| compound | space group | case | functional | remark | result | lab value |
|---|---|---|---|---|---|---|
| beta-tin | - | - | DFT-PBE | - | density of states within about 0.4 eV of the Fermi level 0.493 states/eV per atom | - |
| Fe4AlGaO8 | F-43m | - | DFT-PBE | - | density of states within about 0.4 eV of the Fermi level 0.380 states/eV per atom; spin polarisation near the Fermi level -88.93 %; largest spin moment on one atom 3.976 μB | - |
| MnFeCo3Ni3 | P4mm | palladium incorporated on the nickel sublattice (next to 4 Co, 4 Fe and 4 Ni), doped with 8.33% palladium | DFT (r2SCAN) | - | density of states within about 0.4 eV of the Fermi level 0.729 states/eV per atom; spin polarisation near the Fermi level -58.99 %; net spin moment of the cell 55.07 μB; largest spin moment on one atom 3.523 μB | - |
| ZrSnTe4 | P-3m1 | - | rev-vdW-DF2 | - | density of states within about 0.4 eV of the Fermi level 0.446 states/eV per atom | - |
| TiNbAl6 | Cmmm | - | DFT-PBEsol | - | density of states within about 0.4 eV of the Fermi level 0.327 states/eV per atom | - |
| NiAl7 | C2/m | - | DFT (LDA) | - | density of states within about 0.4 eV of the Fermi level 0.365 states/eV per atom | - |
| Ta2NbRu3 | P4/mmm | neutral tantalum-on-niobium antisite defect, 24 atoms per supercell | DFT-PBEsol | - | density of states within about 0.4 eV of the Fermi level 0.853 states/eV per atom | - |
| Ti2WSi6 | C222 | - | DFT-PBEsol | - | density of states within about 0.4 eV of the Fermi level 0.304 states/eV per atom | - |
| VW2N3 | Amm2 | tin incorporated on the tungsten sublattice (site 1 of 2), doped with 25% tin | DFT-PBE | doubtful: the average over energy may be far from the value at the Fermi level itself, and can even change the other way | density of states within about 0.4 eV of the Fermi level 0.430 states/eV per atom | - |
| Sn2Si4C5Ge | P3m1 | - | DFT (LDA) | - | density of states within about 0.4 eV of the Fermi level 0.114 states/eV per atom | - |
| Ni6In2BiSb | P2 | neutral nickel-site vacancy (next to 2 Bi, 3 In, 5 Ni and 1 Sb), 30 atoms per supercell | DFT-PBEsol | - | density of states within about 0.4 eV of the Fermi level 0.613 states/eV per atom | - |
| W2MoPtTe8 | Pm | - | DFT (LDA) | - | density of states within about 0.4 eV of the Fermi level 0.487 states/eV per atom | - |
| TaW2Si6 | C2/m | - | DFT-PBE | - | density of states within about 0.4 eV of the Fermi level 0.228 states/eV per atom | - |
| Au6InSn | P4/mmm | - | revPBE | - | density of states within about 0.4 eV of the Fermi level 0.316 states/eV per atom | - |
| CdFeO2 | R-3m | - | DFT (r2SCAN) | - | density of states within about 0.4 eV of the Fermi level 0.539 states/eV per atom; spin polarisation near the Fermi level -92.09 %; largest spin moment on one atom 3.743 μB | - |
| Ir2Zn11 | I-43m | - | PW91 | doubtful | density of states within about 0.4 eV of the Fermi level 0.320 states/eV per atom | - |
| YLaSb2Te2 | P4mm | - | DFT-PBEsol | doubtful | density of states within about 0.4 eV of the Fermi level 0.216 states/eV per atom | - |
| TiAu2 | I4/mmm | zirconium incorporated on the titanium sublattice, -0.8% equibiaxial strain parallel to (001), Zr doping level 20% | RPBE | - | density of states within about 0.4 eV of the Fermi level 0.569 states/eV per atom; spin polarisation near the Fermi level 31.42 %; net spin moment of the cell 2.18 μB; largest spin moment on one atom 0.414 μB | - |
| Al3Sn | I4/mmm | neutral Sn vacancy, 32-atom cell | LAK | - | density of states within about 0.4 eV of the Fermi level 0.400 states/eV per atom | - |
| NbFeB | P31m | - | DFT-PBE | - | density of states within about 0.4 eV of the Fermi level 0.582 states/eV per atom; spin polarisation near the Fermi level 12.83 %; largest spin moment on one atom 0.392 μB | - |
| Mo3ReS8 | Pmm2 | neutral sulfur-site vacancy (site 4 of 4), 24 atoms per supercell | rev-vdW-DF2 | - | density of states within about 0.4 eV of the Fermi level 0.240 states/eV per atom | - |
| NbSSe | Pm | neutral niobium-site vacancy (next to 4 S and 2 Se), 36 atoms per supercell | GFN1-xTB (tight binding) | - | density of states within about 0.4 eV of the Fermi level 0.907 states/eV per atom | - |
| TlBi2 | P6/mmm | silver incorporated on the thallium sublattice, 1 of 12 replaced | DFT-PBE | doubtful | density of states within about 0.4 eV of the Fermi level 0.410 states/eV per atom | - |
| MgCu2 Laves phase | - | neutral oxygen interstitial defect, 24 atoms per supercell | SCAN | - | density of states within about 0.4 eV of the Fermi level 0.332 states/eV per atom | - |
| ordered Pd3Zn0.5Hg0.5 | P-6m2 | - | MS2 | doubtful | density of states within about 0.4 eV of the Fermi level 0.798 states/eV per atom | - |
| Si3C | C2/m | - | GFN1-xTB (tight binding) | - | density of states within about 0.4 eV of the Fermi level 0.123 states/eV per atom | - |
| YAlSi | Cmcm | neutral silicon-site vacancy, 36 atoms per supercell | DFT (r2SCAN) | - | density of states within about 0.4 eV of the Fermi level 0.304 states/eV per atom | - |
| pyrite-type osmium diselenide | - | bromine incorporated on the selenium sublattice, 1 of 16 replaced | DFT-PBE | - | density of states within about 0.4 eV of the Fermi level 0.105 states/eV per atom | - |
| Heusler TiRu2Al | Fm-3m | neutral Ti-on-Ru antisite, 32-atom cell | rev-vdW-DF2 | doubtful | density of states within about 0.4 eV of the Fermi level 0.613 states/eV per atom | - |
| Sn2Ge2S4Te3Se | - | sheet | PBE+D3(BJ) | doubtful | density of states within about 0.4 eV of the Fermi level 0.239 states/eV per atom | - |
| Ga2AsSb | R3m | neutral Sb vacancy (site 1 of 2), 32-atom cell | DFT (LDA) | - | density of states within about 0.4 eV of the Fermi level 0.137 states/eV per atom | - |
| Co | Fm-3m | - | AM05 | - | density of states within about 0.4 eV of the Fermi level 1.183 states/eV per atom; spin polarisation near the Fermi level -64.32 %; largest spin moment on one atom 1.642 μB | Co (cubic close-packed (fcc), nanocrystalline, Fm-3m): ordered moment 1.8 μB (film, 21.6 nm, for Co, 300 K, SQUID magnetometry) |